Calculated properties

Calculations on trigonal Nb₃Co₂NiSi₃ (space group P3m1) with PBE yield a heat of formation of -0.34 eV per atom.
With PBE, we obtain for tetragonal InAgSi₂O₆ (space group I4̄2m) a lattice parameter along the a axis of 5.104 Å, a cell parameter along the c axis of 7.318 Å, a ρ of 6.530 g cm⁻³, a mean distance to the closest neighbouring atom of 1.934 Å, a shortest center-to-vertex distance in the Si coordination polyhedron of 1.830 Å and a d_max from Si to its first coordination shell of 1.854 Å.
Calculations on monoclinic Cu₄In₃AlO₈ (space group C2/m) (-1.5% equibiaxial strain in (001)) with PBEsol yield a lattice parameter along the a axis of 11.43 Å, a length of lattice vector b of 3.133 Å, a cell parameter along the c axis of 11.30 Å, a ρ of 6.229 g cm⁻³, a mean distance to the closest neighbouring atom of 1.885 Å and a shortest center-to-vertex distance in the Cu coordination polyhedron of 1.799 Å.
Calculations on rocksalt VN (keeping the TiN lattice) with r2SCAN (remark: doubtful) yield a Voigt–Reuss–Hill shear modulus of 42.24 GPa, a Hill-averaged Young's modulus of 117.1 GPa, a C11 of 205.6 GPa, a C12 of 155.3 GPa, a C44 of 59.75 GPa and a ν (Hill average) of 0.387. When VN (Fm-3m) is measured, the C11 is 533 GPa (film, line-focus acoustic microscopy), the C12 is 135 GPa (film, line-focus acoustic microscopy), the C44 is 133 GPa (film, line-focus acoustic microscopy) and the Poisson's ratio is 0.256 (film, VRH average of measured elastic constants). When unstrained VN (NaCl type, Fm-3m) is measured, the shear modulus is 142 GPa and the Young's modulus is 357 GPa.
With PBE, we obtain for cubic WO₃ (space group Pm3̄m) (+2.4% strain along the [111] axis, no transverse cell relaxation) a mean distance to the closest neighbouring atom of 1.929 Å, a shortest center-to-vertex distance in the W coordination polyhedron of 1.929 Å and a d_max from W to its first coordination shell of 1.929 Å.
With HSEsol, we obtain for TiNbO4 (space group I-4m2) a magnetization M of 0.12 μB/atom.
With PET-OMat-S (machine-learned potential), we obtain for tetragonal ZrTiNbN₃ (space group I4mm) (+0.5% equibiaxial strain in (001)) a mean atomic volume of 11.1 Å³ per atom.
Calculations on hexagonal ScAl₂Sb₃ (space group P6̄m2) with LDA yield a computed bandgap energy of 0.00 eV.